First-principles data

Q: What does HSE06 give for ScAg2BSe4 (I-4)?
A: The mean atomic volume is 23.4 Å^3/atom.

Q: What does r2SCAN give for IrPd2Al4 (Cmmm)?
A: The calculated band gap Eg is 0.00 eV.

Task: estimate the PBEsol result for BaAg2S2 (P-3m1) (remark: doubtful).
Answer: static relative permittivity 15.3

Task: estimate the PBEsol result for BaTi2O5 (C2).
Answer: lowest ω_opt(Γ) (< 0 if imaginary) 70.58 cm-1

Task: estimate the PBEsol result for CuNiRuTa (Pmmm).
Answer: E_form -0.22 eV per atom

Q: What does HSE06 give for FeCaOS (P2_1) (-2.4% biaxial strain in the (100) plane)?
A: The mean atomic volume is 17.3 Å^3/atom.
Experiment gives unstrained FeCaOS (P63mc) a volume of 17.29 Å³/atom (293 K, diffraction).

Q: What does r2SCAN give for MgZn2Se3 (Cm)?
A: The density is 4.537 g cm⁻³, the average nearest-neighbor distance is 2.470 Å, the unit-cell parameter a is 20.13 Å, the cell parameter along the b axis is 4.067 Å, the cell parameter along the c axis is 7.058 Å and the angle between the a and c axes of the conventional cell is 96.81 deg.

Task: estimate the PBEsol result for rock-salt InAs (Fm-3m) (+1% biaxial strain in the (001) plane).
Answer: mean atomic volume 22.9 Å^3/atom
As measured, unstrained InAs (F-43m) has a volume of 27.79 Å³/atom (diffraction).

Task: estimate the SCAN result for HfSe2 (P2_1/c) (remark: doubtful: it includes the strain energy of another functional's geometry).
Answer: E_form -1.32 eV per atom

Q: What does PBEsol give for HgCs2F5 (P4/mmm)?
A: The mean atomic volume is 23.1 Å^3/atom.

Task: estimate the HISS result for CuPdTiHf (P4mm).
Answer: calculated band gap Eg 0.00 eV

Q: What does PBEsol give for Zn3SSeTe (Imm2) (remark: without LO-TO splitting)?
A: The highest optical phonon frequency at Γ is 279 cm-1.

Q: What does HSE06 give for orthorhombic LaGaO3 (Pnma) (remark: without LO-TO splitting)?
A: The highest optical phonon frequency at Γ is 710 cm-1.

Task: estimate the r2SCAN result for ZnGePAs (R3m) (at 1 GPa).
Answer: unit-cell parameter a 3.910 Å, cell parameter along the c axis 19.12 Å, density 4.799 g cm⁻³, average nearest-neighbor distance 2.333 Å, minimum first-shell coordination distance d_min of As 2.494 Å and longest As bond length in the first coordination shell 2.552 Å

Task: estimate the TM result for MgTiAuCu (F-43m) (on the lattice of MgTiAuAg).
Answer: density of states within about 0.2 eV of the Fermi energy 0.617 states/eV per atom and mean magnitude of the group velocity on the Fermi surface 3.608 10⁵ m/s

Task: estimate the r2SCAN+D3(BJ) result for CSe (Pnma) (at 0.5 GPa) (remark: doubtful).
Answer: mean atomic volume 25.2 Å^3/atom

Q: What does HSEsol give for VW (Pm-3m)?
A: The mean atomic volume is 14.0 Å^3/atom.

Task: estimate the HISS result for Mo5Ta2 (I4/mmm).
Answer: density of states within about 0.2 eV of the Fermi energy 0.377 states/eV per atom

Task: estimate the PBEsol result for YZnNiGe2 (I-4m2).
Answer: density of states within about 0.2 eV of the Fermi energy 0.224 states/eV per atom, Voigt–Reuss–Hill shear modulus 56.72 GPa, VRH Young's modulus 145.9 GPa, elastic stiffness coefficient c11 185.5 GPa, elastic stiffness coefficient c12 64.54 GPa and elastic stiffness coefficient c13 81.46 GPa

Task: estimate the r2SCAN+SOC result for β-WB (Cmcm) (+0.5% uniaxial strain along [001]).
Answer: mean atomic volume 10.4 Å^3/atom
As measured, unstrained WB (I41/amd) has a volume of 10.27 Å³/atom (diffraction).

Task: estimate the HSE06 result for rock-salt ScSe (Fm-3m) (+2% biaxial strain in the (001) plane).
Answer: mean atomic volume 20.8 Å^3/atom
Measurements on unstrained ScSe (Fm-3m) find a volume of 20.09 Å³/atom (diffraction).

Q: What does HSE06 give for BaO3 (Aea2) (at 7.5 GPa)?
A: The mean atomic volume is 15.0 Å^3/atom.

Task: estimate the HISS result for Al3Rh2Ti (P4/mmm) (+0.75% biaxial strain in the (001) plane).
Answer: calculated band gap Eg 0.00 eV

Q: What does PBEsol give for CaCrO4 (I41/amd) (at 5 GPa)?
A: The lowest ω_opt(Γ) (< 0 if imaginary) is -49.93 cm-1.